First-principles data

Within r2SCAN, the (100) surface of PtNiGeSi (space group Pmn21) (7.0 Å film) is found to have an E_vac − EF of 4.87 eV.
The Nb_W defect in a sheet of WSe2 (tungsten diselenide) (11.1% Nb doping) was studied in HSE06, where its E_vac − EF equals 5.59 eV.
W5Re2(110) (space group C2/m) (slab thickness = 12.9 Å) was studied in PBEsol, where its E_vac − EF equals 4.76 eV.
D023 zirconium trialuminide(100) (space group I4/mmm) (slab thickness = 10.0 Å) was studied in PBEsol, where its E_vac − EF equals 4.33 eV. When ZrAl3 (phase not stated) is measured, the work function is 3.31 eV (1400 K, approximate).
A (11-20)-oriented surface of CuFeSe2 (copper iron selenide) (space group P3m1) (slab thickness = 5.9 Å) was studied in PBEsol, where its E_vac − EF equals 5.36 eV.
Within WC, YScN2(110) (space group P4/mmm) (slab thickness = 16.6 Å) is found to have an E_vac − EF of 2.97 eV.
The (010) surface of WPSb (space group Cmc21) (18.1 Å film) was studied in PBEsol, where its E_vac − EF equals 4.73 eV.
Within r2SCAN+D3(BJ), HfZrCN(100) (space group Pmn21) (slab thickness = 4.8 Å) is found to have an E_vac − EF of 3.44 eV.
The Pb_Sb defect in a sheet of BiSbTe3 (with 25% lead and +3% equibiaxial strain in the sheet plane) was studied in HSE06, where its E_vac − EF equals 5.53 eV.
Within PBEsol, rock-salt lutetium bismuthide(001) (slab thickness = 9.2 Å) is found to have an E_vac − EF of 3.89 eV.
A two-dimensional crystal of 3R graphite (carbon) (thickness of 4 layers) was studied in r2SCAN+rVV10, where its E_vac − EF equals 4.33 eV. As measured, C (graphene, P63/mmc) has a work function of 4.5 eV (monolayer, UPS).
AgCuNiSn(110) (space group F-43m) (slab thickness = 8.9 Å) was studied in LDA, where its E_vac − EF equals 4.68 eV.
Within PBEsol, NbWCN(11-20) (space group P3m1) (slab thickness = 5.8 Å) is found to have an E_vac − EF of 4.35 eV.
Within PBEsol+D3(BJ), ε-Cu3Sn(100) (space group Pmmn) (slab thickness = 6.4 Å) is found to have an E_vac − EF of 4.68 eV.
Within PBEsol, the (001) surface of Ta2NbGe4Si2 (space group C222) (20.0 Å film) is found to have an E_vac − EF of 4.40 eV.
Within LDA, delta′-dititanium nitride(110) (slab thickness = 7.3 Å) is found to have an E_vac − EF of 3.56 eV.